First-principles data

formula	symmetry	case	functional	remark	result	expt.
Sn<sub>4</sub>As<sub>3</sub>P	Pm-3m, #221	Te on the P site (Te<sub>P</sub>), site fraction 1/4	PBE	-	mean density of states in a window of roughly ±0.4 eV centred on E<sub>F</sub> 0.380 states/eV per atom	-
HfMo<sub>2</sub>TiO<sub>8</sub>	P2/m, #10	-	SCAN	-	calculated band gap E<sub>g</sub> 0.00 eV	-
W<sub>3</sub>MoSe<sub>6</sub>Te<sub>2</sub>	Pm, #6	-	PET-OMat-S+D3(BJ) (machine-learned potential)	-	bulk modulus B 52 GPa	-
BaSrTiVO<sub>6</sub>	Pmmm, #47	-	revTPSS	doubtful: the smearing may have much effect on the result	max. atomic spin moment m<sub>s</sub> 0.877 μ_B	-
Heusler LuCu<sub>2</sub>In	-	Ag on the In site (Ag<sub>In</sub>), site fraction 1/8	PBE	-	unit-cell parameter a 6.555 angstrom; mean dopant–neighbour distance over the 8 closest atoms 2.816 angstrom; change in cell volume per atom -0.356 %	-
MgPbSSe	R3m	-	LDA	-	bulk modulus B 66 GPa	-
gamma-CuCl	-	(110) surface plane, slab thickness = 7.5 Å	LDA	-	ionisation energy 5.54 eV	-
InAlO<sub>3</sub>	C2/m, #12	(001) surface plane, slab thickness = 11.7 Å	PBE	-	calculated band gap E<sub>g</sub> 0.92 eV	-
2H-SnS<sub>2</sub>	P-3m1, #164	2D slab, N = 4 layers	LDA	-	ionisation energy 6.69 eV	SnS2 (P-3m1): ionisation energy 6.44 eV (single crystal, 300 K, slight surface contamination, possible band bending, XPS)
CrTaS<sub>4</sub>	P-6m2, #187	neutral S vacancy (V<sub>S</sub>) (next to 3 Ta), 24-site supercell	PBE	-	mean density of states in a window of roughly ±0.4 eV centred on E<sub>F</sub> 0.452 states/eV per atom	-
MoSSe	P-6m2, #187	neutral S antisite on the Se site (S<sub>Se</sub>), 24-site supercell	HSE06	-	calculated widest band gap in the vicinity of the Fermi level 1.182 eV; calculated energy gap between occupied and unoccupied states 1.182 eV	MoSSe (P3m1): optical gap 1.68 eV (film, 1 layer, photoluminescence)
costibite (CoSbS)	-	(100) surface plane, slab thickness = 5.4 Å	PBE	-	calculated band gap E<sub>g</sub> 0.00 eV	bulk CoSbS (phase not stated): band gap 0.69 eV (from high-temperature resistivity, resistivity Arrhenius fit)